## ordered Ba₀.₅Sr₀.₅HfO₃ [P4/mmm], applied [001]–[110] shear of +2.25%
r²SCAN results
theoretical Eg (direct): 4.391 eV

## mu-Co₇Ta₆
EAM (force field) results
incompressibility: 170 GPa

## VRh2Sn [I4/mmm], +1% biaxial strain in the (001) plane
PET-OMat-S (machine-learned potential) results
energy relative to the unstrained structure: 2.490 meV atom⁻¹
average in-plane stress (σxx + σyy)/2 (tensile > 0): 2.450 GPa

## hcp Ta [P6₃/mmc]
PBE results
mean atomic volume: 18.7 Å^3/atom
observed: Ta (P-421m): volume = 18.44 Å³/atom (295 K, diffraction)